Simulation summary

Q: What does SevenNet-0 (machine-learned potential) give for TiZn₃ in P4/mmm, tetragonal?
A: The volume is 15.1 Å³ per atom.
When TiZn3 (Pm-3m) is measured, the volume is 15.20 Å³/atom (diffraction).

Task: estimate the HISS result for NaTbO2 in I41/amd (+0.5% biaxial strain in the (001) plane).
Answer: volume 13.9 Å³ per atom

Q: What does rVV10 give for CO₂ in Pnma, orthorhombic (at a pressure of 3 GPa)?
A: The calculated lowest direct band-gap energy E_dir is 6.577 eV.

Task: estimate the DFT-PBEsol result for FeRh₂In in P4/mmm, tetragonal (at a pressure of 9 GPa).
Answer: lowest optical phonon frequency at Γ (imaginary shown as negative) 147.1 cm^-1